DFT results

Within DFT (r2SCAN), KPd5Ge3 in No. 63 is found to have a surface energy weighted by Wulff facet area fractions of 0.98 J m⁻², an area fraction of the dominant facet family in the Wulff shape of 18 %, an equilibrium morphology flatness of 1.05, a Wulff shape elongation of 1.03, a particle sphericity from the Wulff construction of 0.97 and a 5 nm particle formation energy of -0.310 eV/atom.
Within r2SCAN+rVV10, SrPd(SO3)2 in No. 2 is found to have an enthalpy of formation of -1.74 eV/atom.
Within DFT (r2SCAN), Pd8Zr27N24 in No. 155 is found to have an enthalpy of formation of -1.66 eV/atom.
BaSnSeS in No. 14 was studied in r2SCAN+rVV10, where its mass density equals 4.90 g cm⁻³, its E_hull (compound itself excluded from the hull) equals 26 meV per atom and its cohesion energy equals 4.32 eV/atom.
La6Ir3O in No. 36 was studied in DFT (r2SCAN), where its bulk modulus equals 64 GPa.
LiAl3SiB2O10 in No. 4 was studied in DFT (r2SCAN), where its modulus of rigidity (G) equals 164 GPa and its modulus of elasticity equals 397 GPa.
Within HSE06, as a correction to r2SCAN+rVV10, a (0 0 1)-oriented surface of BiCuF8 in No. 14 is found to have a HSE06 ionization potential of 12.26 eV and an EA (HSE06, most stable surface) of 8.72 eV.
GdY2In3O9 in P63cm was studied in DFT (r2SCAN), where its modulus of rigidity (G) equals 63 GPa and its modulus of elasticity equals 168 GPa.
A (1 3 1)-oriented surface of LaMoB4 in No. 65 was studied in r2SCAN+rVV10, where its vacuum work function equals 3.56 eV.
Ir2Ga2Si in No. 60 was studied in DFT (r2SCAN), where its bulk modulus equals 195 GPa.
Cs2GeSb2 in No. 72 was studied in DFT (r2SCAN), where its bulk modulus equals 14 GPa.
A (0001)-oriented surface of Sc2B3C in No. 191 was studied in DFT (r2SCAN), where its E_surf equals 3.02 J m⁻².
Within DFT (r2SCAN), barium nickel niobate in No. 164 is found to have a modulus of rigidity (G) of 84 GPa and a modulus of elasticity of 212 GPa.
InAl3Sb4 in Pmc21 was studied in DFT (r2SCAN), where its theoretical E_gap equals 1.06 eV.
Within r2SCAN+rVV10, CdZnS2 in No. 65 is found to have a mass density of 4.33 g cm⁻³, an E_hull (compound itself excluded from the hull) of 65 meV per atom and a cohesion energy of 3.09 eV/atom.
Within DFT (r2SCAN), AlV2O4 in Fd-3m is found to have an enthalpy of formation of -2.83 eV/atom.
EuZr6WO16 in No. 119 was studied in DFT (r2SCAN), where its enthalpy of formation equals -3.44 eV/atom.
chalcopyrite CdGeAs2 in I-42d (start: HSE06) was studied in GW (G0W0@HSE06), where its theoretical E_gap equals 0.52 eV. As measured, it has a band gap of 0.53 eV.
TaMoO4 in Pbcn was studied in hybrid DFT (HSE06), where its volume per atom equals 11.2 A^3/atom.
Within r2SCAN+rVV10, the (013) surface of Tl2CuVTe4 in Fddd is found to have an E_surf of 0.23 J m⁻².
Within DFT (r2SCAN), RbCuZnTe2 in No. 119 is found to have a net spin moment of 0.00 μB/atom.
Mn4CoBi2 in No. 140 was studied in DFT (r2SCAN), where its bulk modulus equals 62 GPa.
Ag3VS4 in No. 121 was studied in r2SCANh, where its theoretical E_gap equals 1.04 eV.
Within DFT (r2SCAN), a (01-12)-oriented surface of Ti3Mo4 in No. 166 is found to have a vacuum work function of 3.51 eV.
PdSi9 in No. 166 was studied in DFT (PBEsol), where its bulk modulus equals 98 GPa.
Within DFT (r2SCAN), SrNi4Sb2 in No. 140 is found to have a volume per atom of 16.8 A^3/atom.
A (2 1 0)-oriented surface of TaWB2 in No. 11 was studied in DFT (r2SCAN) (remark: on (210), next to B, Ta and W), where its r²SCAN co-adsorption energy of adjacent N2 fragments equals -2.41 eV.
Within DFT (r2SCAN), Sc8Hf2N9 in No. 166 is found to have a mass density of 6.13 g cm⁻³, an E_hull (compound itself excluded from the hull) of 28 meV per atom, a cohesion energy of 6.69 eV/atom and a DOS at EF of 0.13 per eV per atom.
Ta5P4 in I4/m was studied in DFT (r2SCAN), where its mass density equals 10.87 g cm⁻³, its E_hull (compound itself excluded from the hull) equals 158 meV per atom, its cohesion energy equals 6.69 eV/atom and its DOS at EF equals 0.30 per eV per atom.
Within r2SCAN+U+rVV10, a (1 1 -2)-oriented surface of strontium dioxide in No. 13 is found to have an E_surf of 0.77 J m⁻².
Within HSE06 with spin-orbit coupling, BeSi2C2 in No. 156 is found to have a difference between the direct and fundamental band gaps (HSE06+SOC) of 2.23 eV and an Eg(HSE06) − Eg(HSE06+SOC) of 0.00 eV.
Within DFT (r2SCAN), Ru2Pd in No. 164 is found to have a modulus of rigidity (G) of 108 GPa and a modulus of elasticity of 285 GPa.